Simulation summary

## Au$_2$MgSn (Fm$\bar{3}$m)
HISS+SOC results
theoretical band gap: 0.0 eV

## Mo$_4$NbZr (P$\bar{3}$m1)
HSE results
minimum optical phonon frequency ω$_{min}$ at the Γ point (imaginary modes negative): 157.8 cm-1

## P$_2$Rh$_2$Sr (P3$_2$21)
HSE results
theoretical band gap: 0.4 eV

## ordered Ga$_{0.4}$Al$_{0.6}$As (Imm2)
DD-r2SCANH results
theoretical band gap: 2.2 eV

## PbRh$_4$Sn$_7$ (P$\bar{4}$3m)
MACE-MPA-0 (machine-learned potential) results
Voigt–Reuss–Hill shear modulus: 24.68 GPa
VRH Young's modulus: 67.14 GPa
frequency of the highest optical mode at Γ in the computed cell: 159.0 cm-1
RhSn$_2$–RhPb$_2$ mixing energy (Fm$\bar{3}$m endmembers as reference): 8.421 meV/atom
ν (Hill average): 0.360
longitudinal sound velocity v$_l$ (polycrystalline): 3.529 km s⁻¹

## InAl3P2As2 (Amm2)
GGA-PBEsol results
ΔE$_f$: -0.4 eV atom⁻¹

## AuSn (P6/mmm)
GGA-PBEsol results
remark: without LO-TO splitting
maximum zone-center phonon frequency (no LO-TO splitting): 147 cm-1

## L12 TiAl3 (Pm-3m)
mBEEF results
DOS within ~0.2 eV of E$_F$: 0.543 states/eV per atom
average band velocity magnitude at E$_F$: 5.401 10⁵ m/s

## AsAuSr$_2$ (R3m)
r2SCAN+D3(BJ) results
ΔE$_f$: -1.0 eV atom⁻¹

## L12 GeNi$_3$, under uniaxial strain of +1.6% in the [111] direction
PET-OMat-S (machine-learned potential) results
strain energy per atom: 2.430 meV/atom
applied uniaxial stress (σ > 0 for tension): 4.231 GPa

## Au$_9$LiNi$_2$ (P$\bar{3}$m1)
GGA-PBEsol results
cell volume per atom: 16 Å^3/atom

## vacancy-ordered double perovskite cesium hafnium chloride
HISS results
theoretical band gap: 6.3 eV
expt.: optical gap = 5.6 eV (powder, photoluminescence excitation maximum of the intrinsic 375 nm emission)